DFT results

Ag2S4O13 (P1) | HSE06 | computed band gap: 4.77 eV
CsRbSn2I6 (P63/mmc) | HSE06 | computed band gap: 1.65 eV [experiment: Cs0.5Rb0.5SnI3 (alloy, Pnma): band gap 1.5 eV (film, photoluminescence peak)]
Ba3SrPa2O9 (P-3m1) | r²SCAN | computed band gap: 3.72 eV
merwinite (Ca3MgSi2O8) | DD-r2SCANH | computed band gap: 8.70 eV
PuCuSn (Pnma) | r²SCAN | computed band gap: 0.00 eV
UFeNiSi2 (P4/nmm) | r²SCAN | computed band gap: 0.00 eV
FeVO4 (I41md) | r2SCAN+U | computed band gap: 1.32 eV [experiment: FeVO4 (P-1): optical gap 2.1 eV]
LiMn(CO3)2 (P-1) | r2SCAN+U | computed band gap: 1.48 eV